{"compound": "tetragonal Zn₅Al₂S₈", "space_group": "I4̄m2", "system": "chlorine interstitial defect", "method": "the study of a defect in DD-RSH-CAM (with r2SCAN's lattice and size correction)", "EC − ED (DD-RSH-CAM) [eV]": 1.98, "defect acceptor level above the VBM (DD-RSH-CAM) [eV]": 2.26, "DD-RSH-CAM energy separation between the deepest defect level and the nearer of the VBM and CBM [eV]": 1.98}
{"compound": "MnFeAs", "space_group": "P-62m", "system": "(11-21) surface", "method": "r2SCAN meta-GGA", "γ_surf [J/m^2]": 0.9}
{"compound": "rhombohedral Ti₆N", "space_group": "R3̄", "system": "(21̄1̄3) surface plane", "method": "r2SCAN meta-GGA", "work function Φ [eV]": 4.0}
{"compound": "orthorhombic Mg₂Rh₃Al", "space_group": "Cmmm", "system": "(100) surface plane", "method": "r2SCAN meta-GGA", "work function Φ [eV]": 4.4}
{"compound": "tetragonal SrRu₂As₂", "space_group": "I4/mmm", "method": "r2SCAN meta-GGA", "incompressibility [GPa]": 84}
{"compound": "Sc2AgSe", "space_group": "Cmcm", "system": "(010) surface", "method": "the study of adsorption in the RPA (on RPBE's orbitals and structures)", "E_top − E_other for CO (RPA, most favorable other site) [eV]": -0.49}
{"compound": "L10 PdAg", "space_group": "P4/mmm", "method": "r2SCAN meta-GGA", "mass per unit volume [g/cm³]": 11.12, "energy above the lowest-energy combination of other phases [meV per atom]": 16, "E_coh [eV per atom]": 3.55, "density of states at the Fermi level [per eV per atom]": 0.37}
{"compound": "rhombohedral HfTiCN", "space_group": "R3m", "method": "r2SCAN meta-GGA", "incompressibility [GPa]": 264}
{"compound": "tetragonal Ba₃CoO₅", "space_group": "I4/mcm", "method": "r2SCAN meta-GGA", "theoretical band gap Eg [eV]": 0.8}
{"compound": "tetragonal Cd₂GaPN₄", "space_group": "I4̄", "method": "HSE06 with spin-orbit coupling where it matters, over all directions", "electron effective mass [m_0]": 0.28}
{"compound": "Cu2AlBSe4", "space_group": "I-4", "method": "r2SCAN meta-GGA", "mass per unit volume [g/cm³]": 5.20, "energy above the lowest-energy combination of other phases [meV per atom]": 35, "E_coh [eV per atom]": 3.92}
{"compound": "hexagonal MnPdAs", "space_group": "P6̄2m", "system": "neutral manganese monovacancy", "method": "r2SCAN meta-GGA", "change in total cell magnetization due to one vacancy [μB]": -5.12}
{"compound": "BaHgGeTe4", "space_group": "Ama2", "method": "r2SCAN meta-GGA", "high-frequency dielectric constant ε∞ (r2SCAN)": 8.88}
{"compound": "Ba2YFeO5", "space_group": "P21/c", "method": "r2SCAN+U", "mass per unit volume [g/cm³]": 5.51, "energy above the lowest-energy combination of other phases [meV per atom]": -6}
{"compound": "rhombohedral MnFe₆Ga₆", "space_group": "R3̄m", "method": "r2SCAN meta-GGA", "ΔEf [eV per atom]": 0.1}
{"compound": "double perovskite Sr₂CaWO₆", "space_group": "P2₁/c", "method": "HSE06 hybrid DFT", "theoretical direct band gap [eV]": 4.75, "theoretical band gap including spin-orbit coupling [eV]": 4.66, "mass per unit volume [g/cm³]": 5.94, "energy above the lowest-energy combination of other phases [meV per atom]": -36, "experiment": "band gap = 3.51 eV (double perovskite, powder, optical gap quoted from earlier work)"}
{"compound": "rhombohedral InAsTe₂", "space_group": "R3̄m", "method": "r2SCAN+rVV10", "magnetic moment per atom [μ_B/atom]": 0.0}
{"compound": "triclinic Li₃Bi₅(PO₄)₆", "space_group": "P1", "method": "HSE06 hybrid DFT", "magnetic moment per atom [μ_B/atom]": 0.0}
{"compound": "tetragonal ErTiSi", "space_group": "P4/nmm", "method": "r2SCAN meta-GGA", "remark": "4f moments left out", "highest magnetic moment on any atom [μB]": 0.67, "saturation magnetization [T]": 0.09, "abs((N_↑ − N_↓)/(N_↑ + N_↓)) at EF [%]": 29, "E(lowest non-FM order) − E(FM) [meV per magnetic atom]": 27, "experiment": "ordered moment = 8.4 μB (for Er, 2 K, neutron powder diffraction)"}
{"compound": "SrY2O4", "space_group": "Pnma", "method": "an estimate of Ce³⁺'s light (r2SCAN+U ΔSCF and a learned potential's force constants)", "predicted Stokes shift ΔS of the Ce³⁺ activator [eV]": 0.33, "est. emission FWHM per band (Ce³⁺ doublet, 300 K) [meV]": 243}
{"compound": "cubic FeCo₄Al₃", "space_group": "Im3̄m", "method": "revTPSS", "volume [Å³ per atom]": 11}
{"compound": "tetragonal Ca₂NiO₃Cl", "space_group": "P4/nmm", "method": "r2SCAN+U+rVV10", "incompressibility [GPa]": 71}
{"compound": "ZnSn2O5", "space_group": "Cmcm", "method": "HSE06 hybrid DFT", "theoretical direct band gap [eV]": 2.97, "theoretical band gap including spin-orbit coupling [eV]": 2.75}
{"compound": "tetragonal GaGe₂Sb", "space_group": "I4̄2d", "system": "start: HSE06", "method": "G0W0@HSE06 with spin-orbit coupling", "G₀W₀ margin of the topological class [eV]": 0.32, "E_inv (G0W0, negative for inverted bands) [eV]": 0.32}
{"compound": "monoclinic Cu₂CdSiTeS₃", "space_group": "Cm", "system": "(010) surface plane", "method": "the study of adsorption in HSE06+D4 (starting from r2SCAN's structures)", "remark": "at this coverage", "HSE06-D4 Ead of H [eV]": 0.79}
{"compound": "rhombohedral Na₈Si₇O₁₈", "space_group": "R3̄m", "method": "r2SCAN meta-GGA", "mass per unit volume [g/cm³]": 3.02, "energy above the lowest-energy combination of other phases [meV per atom]": 30, "E_coh [eV per atom]": 5.47}
{"compound": "rhombohedral BiAlO₃", "system": "substitutional fluorine impurity at the oxygen site", "method": "a hydrogen-like model (on r2SCAN+rVV10's band mass)", "remark": "a hydrogen-like estimate", "HSE06-calculated depth ΔE of the deepest defect level from the closer of Ec and Ev [eV]": 0.00, "HSE06 donor transition level of the dopant below the conduction-band minimum [eV]": 0.00}
{"compound": "orthorhombic BaCr₂O₄", "space_group": "Pmmn", "method": "HSE06 hybrid DFT", "volume [Å³ per atom]": 13, "experiment": "volume = 13.37 Å³/atom (diffraction)"}
{"compound": "cubic ThSb", "space_group": "Fm3̄m", "system": "helium interstitial defect", "method": "r2SCAN meta-GGA", "net cell magnetic moment change ΔM for one added He atom [μB]": 0.00}
{"compound": "rhombohedral Ta₁₁VN₁₂", "space_group": "R32", "system": "(112̄0) surface plane", "method": "r2SCAN meta-GGA", "γ_surf [J/m^2]": 3.0}
{"compound": "orthorhombic BaSm₂Te₄", "space_group": "Pnma", "method": "r2SCAN meta-GGA", "volume [Å³ per atom]": 37, "experiment": "volume = 36.07 Å³/atom (diffraction)"}
{"compound": "cubic Hf₃Zn₃N", "space_group": "Fd3̄m", "system": "(311) surface plane", "method": "GGA-PBEsol", "γ_surf [J/m^2]": 2.1}